DFT results

Task: estimate the DFT-HSE06 result for tetragonal InTlTe2.
Answer: theoretical Eg^dir 1.21 eV, bandgap calculated with spin–orbit coupling (SOC) 0.98 eV, ρ_calc 7.01 g/cm^3 and E_compound − E_competing phases -69 meV per atom
As measured, InTlTe2 (I4/mcm) has a band gap of 0.86 eV (indirect).

Task: estimate the DFT-r2SCAN result for TiScSi (P4/nmm) (remark: the magnetic order is undecided).
Answer: maximum on-site magnetic moment 0.60 μB and E(lowest non-FM order) − E(FM) 1 meV per magnetic atom

Q: What does r2SCAN+rVV10 give for Sr4PdSe3 (R-3m)?
A: The ρ_calc is 4.78 g/cm^3, the E_compound − E_competing phases is 73 meV per atom and the cohesive energy Ec is 4.40 eV per atom.

Task: estimate the r2SCAN+rVV10 result for La (P4132).
Answer: ρ_calc 6.35 g/cm^3, E_compound − E_competing phases 93 meV per atom, cohesive energy Ec 4.15 eV per atom and N(EF) 1.10 per eV per atom
Measurements on La (P63/mmc) find a cohesive energy of 4.47 eV per atom (0 K). Measurements on La (hcp, P63/mmc) find a density of 6.174 g/cm³.

Q: What does DFT-r2SCAN give for ZrGa (Cmcm)?
A: The cell volume per atom is 19.2 Å³/atom.
In experiments on ZrGa (I41/amd), the volume is 19.20 Å³/atom (diffraction).

Q: What does DFT-HSE06 give for ordered In0.5Ga0.5N (P-4m2)?
A: The theoretical Eg^dir is 1.03 eV, the bandgap calculated with spin–orbit coupling (SOC) is 1.03 eV, the ρ_calc is 6.63 g/cm^3 and the E_compound − E_competing phases is 96 meV per atom.
Experiment gives In0.5Ga0.5N (alloy, wurtzite, P63mc) a band gap of 1.75 eV (film, 295 K, optical absorption).

Q: What does band alignment in G0W0 (on r2SCAN's bands) give for the (0001) facet of HfCdY2Rb4O8 (P312)?
A: The G0W0 ionization potential is 2.72 eV and the electron affinity from one-shot GW is -2.57 eV.

Task: estimate the DFT-r2SCAN result for CuPd3RhSc5 (P4/nmm).
Answer: elastic shear modulus 37 GPa and elastic modulus 102 GPa

Q: What does DFT-r2SCAN give for Zn3N2 (R-3m)?
A: The formation energy is -0.03 eV per atom.
In the lab, Zn3N2 (Ia-3) shows a formation enthalpy of -5.4 kcal/mol, or -0.0468 eV/atom (298.15 K).

Task: estimate the DFT-r2SCAN result for Zr4Hf3Au2N6 (I4mm).
Answer: cell volume per atom 14.2 Å³/atom

Q: What does DFT-r2SCAN give for ZrHf2LuN5 (Cmcm)?
A: The elastic shear modulus is 124 GPa and the elastic modulus is 313 GPa.

Task: estimate the r2SCAN+rVV10 result for In7As5Te3 (Cc).
Answer: elastic shear modulus 22 GPa and elastic modulus 57 GPa

Task: estimate the r2SCAN+rVV10 result for BiAu2YLa4 (I4/mcm).
Answer: bulk elastic modulus 52 GPa

Q: What does an estimate of Ce³⁺'s light (PBEsol ΔSCF and a learned potential's force constants, scaled to measurement) give for Lu2Ca2Si2O9 (P21/c)?
A: The est. Ce(III) 5d-to-4f transition energy in emission is 3.49 eV.

Task: estimate the DFT-r2SCAN result for In5TlMg2Si2As2P8 (P-421m).
Answer: formation energy -0.38 eV per atom

Q: What does DFT-r2SCAN give for Ti2BN (Cmcm)?
A: The bulk elastic modulus is 250 GPa.